DFT results

Calculations on YF₃ (Pm3̄m) with vdW-DF2 (remark: without LO-TO splitting) yield a top zone-centre optical mode of 430 cm⁻¹. Measurements on YF3 (Pnma) find a highest zone-centre phonon of 514 cm⁻¹ (295 K, polarized Raman).
Calculations on CdHgSeTe (P3m1) with MACE-MPA-0+D3(BJ) (machine-learned potential) (remark: without LO-TO splitting) yield a top zone-centre optical mode of 161 cm⁻¹.
With MACE-MPA-0 (machine-learned potential), we obtain for Ga2BAs3 (Imm2) (-3% biaxial strain in the (010) plane) (remark: without LO-TO splitting) a top zone-centre optical mode of 391 cm⁻¹.
With DFT (PBEsol), we obtain for Pt2Si (I4/mmm) (+1% biaxial strain in the (001) plane, other dimensions held) (remark: without LO-TO splitting) a top zone-centre optical mode of 327 cm⁻¹.